{"compound": "W3TaC4", "space_group": "Pm-3m, No. 221", "method": "DFT (r2SCAN)", "heat of formation [eV/atom]": 0.00}
{"compound": "ordered Ta0.6Nb0.4(001)", "space_group": "C2/m, No. 12", "system": "5.1 Å film", "method": "DFT (LDA)", "E_vac − EF [eV]": 4.09}
{"compound": "NbSiC2", "space_group": "R3m, No. 160", "system": "neutral vacant Si site (Va(Si)), 28-atom cell, from the pure elements", "method": "DFT (r2SCAN)", "E_form [eV]": 3.25}
{"compound": "Ti3SiO8", "space_group": "Immm, No. 71", "method": "PBE0", "remark": "doubtful: it includes the strain energy of another functional's geometry", "alloy formation enthalpy from the P42/mnm parent compounds TiO2 and SiO2 [meV per atom]": 48.54}
{"compound": "SnMn3(0001)", "space_group": "P63/mmc, No. 194", "system": "8.6 Å film", "method": "DFT (PBE)", "magnetic moment per atom [μB/atom]": 1.76}
{"compound": "Ta2NiBa3O9", "space_group": "P-3m1, No. 164", "system": "neutral vacant O site (Va(O)) (next to 2 Ta), 30-atom cell", "method": "DFT (PBEsol)", "remark": "doubtful: the moment doesn't fit the electron count, so bands are partly filled on this k-mesh", "computed largest energy gap near the Fermi level [eV]": 0.325, "computed E_LUMO − E_HOMO [eV]": 0.000}
{"compound": "RuCuBaAs2", "space_group": "I-4m2, No. 119", "system": "neutral vacant Ru site (Va(Ru)), 25-atom cell, from the pure elements", "method": "PET-OMat-S (machine-learned potential)", "E_form [eV]": 0.44}
{"compound": "RhCaO3", "space_group": "Cmcm, No. 63", "method": "WC", "density of states N(E) averaged over approximately EF ± 0.4 eV [states/eV per atom]": 0.470, "degree of spin polarisation around EF [%]": -25.92, "largest local magnetic moment (spin contribution) [Bohr magnetons]": 0.570}
{"compound": "β-GaSe", "space_group": "P63/mmc", "system": "neutral Cu interstitial, 32-atom cell", "method": "PBE+D3", "remark": "doubtful", "net magnetic moment of the simulation cell (spin only) [Bohr magnetons]": 0.000, "largest local magnetic moment (spin contribution) [Bohr magnetons]": 0.000}
{"compound": "AlGaO3(0001)", "space_group": "R-3, No. 148", "system": "4.5 Å film", "method": "DFT (PBEsol)", "electron affinity χ [eV]": 3.20}
{"compound": "CdGeSe3", "space_group": "R3m, No. 160", "system": "ultrathin sheet, 2 layers", "method": "rVV10", "density of states N(E) averaged over approximately EF ± 0.2 eV [states/eV per atom]": 0.594}
{"compound": "NaCl-type CsI(001)", "system": "15.3 Å film", "method": "DFT (PBEsol)", "electron affinity χ [eV]": 1.56, "experimental value": "CsI (Pm-3m): electron affinity 0.1 eV"}
{"compound": "ordered Cd0.5Zn0.5Mo0.5W0.5O4", "space_group": "P2, No. 3", "method": "DFT (LDA)", "alloy formation enthalpy from the P2 parent compounds CdZnW2O8 and CdZnMo2O8 [meV per atom]": 1.187}
{"compound": "Ta2MgO6", "space_group": "Pmn21, No. 31", "method": "DFT (PBEsol)", "average volume per atom [Å3/atom]": 11.8, "experimental value": "Ta2MgO6 (P42/mnm): volume 11.38 Å³/atom (diffraction)"}
{"compound": "Al5P2As2Sb", "space_group": "Imm2", "system": "Sn substituting for P (site 1 of 2), 1 in 6", "method": "DFT (r2SCAN)", "remark": "doubtful: the moment doesn't fit the electron count, so bands are partly filled on this k-mesh", "net magnetic moment of the simulation cell (spin only) [Bohr magnetons]": 0.802, "largest local magnetic moment (spin contribution) [Bohr magnetons]": 0.080}
{"compound": "Sn3S5Se", "space_group": "Cm, No. 8", "system": "ultrathin sheet, 2 layers", "method": "PBEsol+D3(BJ)", "computed min. direct gap [eV]": 1.039}
{"compound": "4H-ZnS(11-20)", "system": "5.8 Å film", "method": "HSE06@PBE", "ionization potential [eV]": 7.01, "experimental value": "ZnS (phase not stated): ionisation energy 7.5 eV"}
{"compound": "BiKF6", "space_group": "P42/mcm, No. 132", "method": "DFT (PBEsol)", "heat of formation [eV/atom]": -2.22}
{"compound": "NiSi", "system": "(001) film, about 11 Å thick, with Co for the outermost Ni", "method": "DFT (r2SCAN)", "E_vac − EF [eV]": 4.58}
{"compound": "ThCr2Si2-type Fe2BaAs2", "method": "DFT (PBE)", "remark": "doubtful", "density of states N(E) averaged over approximately EF ± 0.2 eV [states/eV per atom]": 0.644}
{"compound": "Mg3SSeTe", "space_group": "P3m1, No. 156", "method": "DFT (PBEsol)", "computed min. direct gap [eV]": 1.216}
{"compound": "zincblende GaN", "system": "C substitutional on N (C(N)), 1 in 16", "method": "DFT (LDA)", "remark": "doubtful", "ΔE_sub [eV]": 4.08}
{"compound": "TiNbO4", "space_group": "I-4m2", "system": "(100) surface, 5.9 Å film", "method": "DFT (LDA)", "E_vac − EF [eV]": 3.81}
{"compound": "CrCoS2Br2", "space_group": "Pmm2, No. 25", "system": "ultrathin sheet, 1 layer", "method": "rVV10", "heat of formation [eV/atom]": -0.67}